Simulation summary

SCAN0 predicts that InAlTe3 (P21/m) (on the lattice of BiAlTe3) has a calculated band gap of 1.88 eV.

DFT (LDA) gives orthorhombic K<sub>4</sub>Ca<sub>2</sub>Cd<sub>2</sub>Bi<sub>3</sub>Sb (Fmm2) an energy of mixing from K2CaCdSb2 and K2CaCdBi2 in the P-4m2 structure of 0.640 meV/atom.

optB86b-vdW+SOC gives tetragonal La<sub>2</sub>FeAlO<sub>6</sub> (I4/m) ((001) in-plane biaxial strain of +1.5%) (remark: not the ground state) a largest spin moment on one atom of 3.947 μB and a largest orbital moment on one atom, in size of 0.021 μB.

r²SCAN+rVV10 predicts that monoclinic MgWS<sub>4</sub> (C2/c) (remark: doubtful) has a hole mass (harmonic mean over directions) of 0.438 m_e.

vdW-DF3-opt1 gives SrHfP2O8 (P-3) (remark: doubtful: this method may have relaxed the cell to another structure than the given one) a hole mass (harmonic mean over directions) of 2.207 m_e.

DFT (r2SCAN) predicts that tetragonal Zn<sub>5</sub>AgSi (P4/mmm) has a phonon-limited resistivity at 300 K of 11.3 μΩ cm.

DFT (r2SCAN) gives rock-salt lead(II) selenide (Fm-3m) (+3% [110]/[001] shear strain) a calculated band gap of 0.46 eV. Measurements on unstrained PbSe (Fm-3m) find a band gap of 0.27 eV (powder, diffuse reflectance).

hybrid DFT (HSE06) gives monoclinic MgCu<sub>2</sub>GeTeSe<sub>3</sub> (Cm) a formation energy of -0.56 eV per atom.